Ba2YNbO6 (Fm-3m): theory against experiment

Density. Calculations give 5.959 g/cm³ with PBE, 6.12 g/cm³ with r2SCAN+rVV10, 6.11 g/cm³ with HSE06, 6.06 g/cm³ with r2SCAN, 6.1 g/cm³ with r2SCANh and 6.171 g/cm³ with PBEsol. In the lab it is 6.11 g/cm³.

Band gap. Calculations give 4.50 eV with HSE06, 2.96 eV with LDA, 3.03 eV with PBEsol, 5.52 eV with PBE0@PBE, 5.15 eV with PBE0, 2.85 eV with BLYP, 5.37 eV with DD-r2SCANH with spin-orbit coupling, 4.38 eV with r2SCANh, 4.39 eV with GW (G0W0@PBE), 3.83 eV with mBJ, 4.34 eV with HSEsol, 4.90 eV with GW (G0W0@r2SCAN), 3.02 eV with PBE and 4.53 eV with GW (G0W0@PBEsol). Measurements give 3.8 eV (powder, diffuse reflectance).

Volume. Calculations give 15.83 Å³/atom with RPBE, 15 Å³/atom with HSE06, 15.14 Å³/atom with r2SCAN, 15.7 Å³/atom with SevenNet-l3i5 (machine-learned potential), 15.72 Å³/atom with CHGNet 0.3.0 (machine-learned potential), 15.12 Å³/atom with PET-MAD-S 1.6 (machine-learned potential), 14.99 Å³/atom with PET-MAD-S 1.6+D3(BJ) (machine-learned potential), 15.33 Å³/atom with PET-OMat-S+D3(BJ) (machine-learned potential), 15.44 Å³/atom with SevenNet-0+D3(BJ) (machine-learned potential), 14.87 Å³/atom with PBEsol, 14.52 Å³/atom with LDA, 15.4 Å³/atom with PBE, 15.05 Å³/atom with AM05 and 15.4 Å³/atom with MACE-MPA-0+D3(BJ) (machine-learned potential). Experiment gives 14.99 Å³/atom (diffraction).

Highest zone-center phonon (calculated without LO-TO splitting). Calculations give 774 cm⁻¹ with PET-OMat-S (machine-learned potential), 770.6 cm⁻¹ with MACE-MPA-0 (machine-learned potential), 775.9 cm⁻¹ with PBE, 805.4 cm⁻¹ with PBEsol, 828.7 cm⁻¹ with LDA, 821 cm⁻¹ with r2SCANh, 752.9 cm⁻¹ with RPBE, 797.1 cm⁻¹ with AM05, 795.9 cm⁻¹ with PET-MAD-S 1.6+D3(BJ) (machine-learned potential), 769.6 cm⁻¹ with SevenNet-l3i5 (machine-learned potential), 808.2 cm⁻¹ with r2SCAN and 788.3 cm⁻¹ with PET-OMAD-S (machine-learned potential). In the lab it is 806 cm⁻¹ (powder, Raman).

Static dielectric constant. Calculations give 54.26 with r2SCAN and 79.65 with PBE. Measurements give 29 (ceramic, 300 K, at 4.9 GHz) and 33 (at 1 MHz).

Lattice constant a. Calculations give 8.409 Å with PBEsol, 8.508 Å with PBE and 8.459 Å with r2SCAN. Measurements give 8.434 Å (295 K, powder XRD), 8.441 Å (X-ray powder diffraction) and 8.432 Å (diffraction).